How well do first-principles methods describe Co3(PO4)2·H2O (P21/c)?

Volume
- calculated, r2SCAN+U: 11.15 Å³/atom
- experiment: 11.00 Å³/atom (150 K, diffraction)